Simulation summary

LC-ωPBE run on BiNbO6Sn2 (R3), [11-20] axis strained uniaxially by +4.5% finished: calculated E_g = 7.23 eV
HSE12s run on K3NbO2SSe (Cmc2_1) finished: calculated E_g = 3.92 eV
WC run on chalcopyrite CuAlS2 (I-42d), +1% biaxial strain in the (001) plane, other dimensions held finished: calculated E_g = 1.97 eV [observed: unstrained CuAlS2 (I-42d): band gap 3.5 eV (optical absorption and thermoreflectance)]
DFT (LDA) run on AlCuTi2 (Pmmm), P = 4 GPa finished: calculated E_g = 0.00 eV